DFT results

## Tl6Br5F in C2/m
r2SCAN+rVV10 results
energy above hull: 52 meV/atom
cohesive energy: 2.93 eV/atom
density: 7.09 g/cm³
formation energy with spin-orbit coupling: -0.974 eV/atom

## La2Au3Zn2 in Cmcm
r²SCAN results
reflectance (450 nm): 53 %
reflectance (550 nm): 58 %
reflectance (633 nm): 60 %
reflectance (650 nm): 62 %

## Ba2Ca3Ag2 in C2/m
r²SCAN results
elastic constant (C44): 13.2 GPa
elastic constant (C55): 8.4 GPa
elastic constant (C66): 11.9 GPa
elastic constant (C15): 1.5 GPa
elastic constant (C25): -0.6 GPa
elastic constant (C35): -1.0 GPa

## K2NaSb in P6_3/mmc
r2SCAN+rVV10 results
formation energy: -0.6 eV/atom

## BaYON in Pca2_1
HSE results
computed least direct gap: 2.87 eV
computed band gap with spin-orbit coupling: 2.79 eV

## La2MgMnO6 in R-3
GW (G0W0@r2SCAN) results
computed least direct gap: 4.39 eV
computed band gap with spin-orbit coupling: 4.33 eV
quasiparticle weight at valence top: 0.73
quasiparticle weight at conduction bottom: 0.72

## dipotassium hexafluorotitanate in P-3m1
r²SCAN results
electrons per atom (filled shells, K 3p): 6.0
band centre from the valence band top (filled shells, K 3p): -9.03 eV
electrons per atom (filled shells, Ti 3d): 1.8
band centre from the valence band top (filled shells, Ti 3d): -2.41 eV
electrons per atom (filled shells, F 2p): 5.6
band centre from the valence band top (filled shells, F 2p): -1.20 eV

## ordered Sc7Hf0.5Ti0.5 in Amm2
r²SCAN results
quadrupole coupling size (Ti): 11.3 MHz
highest NQR line (Ti): 2.24 MHz

## AgZn4In in F-43m
r²SCAN results
electrons per atom (filled shells, In 5p): 3.2
band centre from the Fermi level (filled shells, In 5p): -3.96 eV

## double half-Heusler Ti2FeNiSb2 in I-42d
r²SCAN results
shear modulus: 80.1 GPa
Young's modulus: 204 GPa
Poisson ratio: 0.27
density: 7.42 g/cm³
hydrostatic bulk modulus: 148 GPa
universal anisotropy index: 0.09

## PuTeBr in Cmcm
r2SCAN+rVV10 results
hole mass (along c): 0.28 m_e
hole mass (along a): 2.2 m_e

## BaSc2O4 in C2/c
r²SCAN results
elastic constant (C46): -1.0 GPa

## low-temperature 2H-barium manganese trioxide
r2SCAN+U results
largest spin moment within a sphere: 2.54 μB
mean spin splitting in the top 1 eV of filled states: 0.004 eV
mean spin splitting in the bottom 1 eV of empty states: 0.004 eV
best other order less best altermagnet: 0.1 meV per magnetic atom
experiment: ordered moment 1.31 μB (for Mn, at 1.7 K, by neutron diffraction, on a powder)

## Sc5Co4Ag in P4/mmm
r²SCAN results
resistivity times mean free path along worst axis: 82.2 ×10⁻¹⁶ Ω m²

## PrPdSn in P-62m
r²SCAN results
mean Bader charge (Pr): 1.49 e
mean Bader charge (Pd): -1.16 e
mean Bader charge (Sn): -0.33 e

## magnesium aluminium oxide in R3m
r2SCAN shifted to the HSE06 gap results
onset of direct absorption at 1 per μm: 6.70 eV
computed onset above band gap: 0.45 eV
onset of direct absorption at 10 per μm: 7.65 eV
direct absorption at 589 nm: 0.00 per μm
efficiency of an ideal solar cell 0.5 μm thick by direct absorption: 0.0 %

## K2Ca2Ge2O7 in P-31m
r2SCAN with spin–orbit coupling results
valence spin splitting: 0.00 meV
valence spin splitting coefficient α: 0.00 eV Å
conduction spin splitting: 0.00 meV
conduction spin splitting coefficient α: 0.00 eV Å

## gamma-silver monoiodide
HSE results
computed band gap: 2.5 eV
experiment: band gap 2.8 eV (zincblende)

## K2Co3S4 in Fmmm
r²SCAN results
quadrupole coupling size (S): 7.21 MHz
highest NQR line (S): 3.61 MHz

## Zr2S3 in C2/m
r²SCAN results
remark: metallic, and in good metals electrons carry most of the heat
bulk over shear modulus: 1.70
longitudinal sound speed: 5.78 km/s
transverse sound speed: 3.32 km/s
mean sound speed: 3.69 km/s
Debye temperature: 401 K
minimum lattice thermal conductivity: 0.92 W/(m K)

## KSrSb in P4/nmm
r2SCAN+rVV10 results
hole mass (in the ab plane): 3.8 m_e
hole mass (along c): 10 m_e

## ScTi2Sn in Cmcm
r²SCAN results
elastic constant (C11): 134 GPa
elastic constant (C12): 55.0 GPa
elastic constant (C13): 84.3 GPa
elastic constant (C22): 187 GPa
elastic constant (C23): 55.4 GPa
elastic constant (C33): 129 GPa

## BaSrAs3 in Cmmm
r2SCAN+rVV10 results
mean Bader charge (Ba): 1.30 e
mean Bader charge (Sr): 1.40 e
mean Bader charge (As): -0.90 e

## Cs2Pb(SeO3)2 in R-3m
r²SCAN results
formation energy: -1.4 eV/atom

## CaMo6Se4S4 in P1
r²SCAN results
states at the Fermi level: 0.28 per eV per atom

## CaAuIn in Pnma
r²SCAN results
quadrupole coupling size (In): 137 MHz
highest NQR line (In): 22.0 MHz

## BaY2S4 in Cmcm
HSE results
computed band gap: 2.2 eV

## Y6CoCu5 in Immm
r²SCAN results
states at the Fermi level: 0.58 per eV per atom

## Zr3PdPt2In2Al in Amm2
r²SCAN results
nearest neighbours (Pd–Al): 2.52 Å
nearest neighbours (Pt–Al): 2.65 Å
nearest neighbours (Pd–In): 2.72 Å
nearest neighbours (Zr–Pt): 2.78 Å

## LaYPdAg in Amm2
r²SCAN results
elastic constant (C44): 16.1 GPa
elastic constant (C55): 24.5 GPa
elastic constant (C66): 25.4 GPa

## LaSc4Al5 in P4/mmm
r²SCAN results
nearest neighbours (Sc–Al): 2.91 Å
nearest neighbours (La–Al): 3.29 Å

## Mn2(CO3)3 in P1
r2SCAN+U shifted to the HSE06 gap results
refractive index at long wavelengths: 1.82
electronic permittivity: 3.32
refractive index at 589 nm: 1.99
birefringence at long wavelengths: 0.216
birefringence at 589 nm: 0.416
onset of direct absorption at 1 per μm: 2.41 eV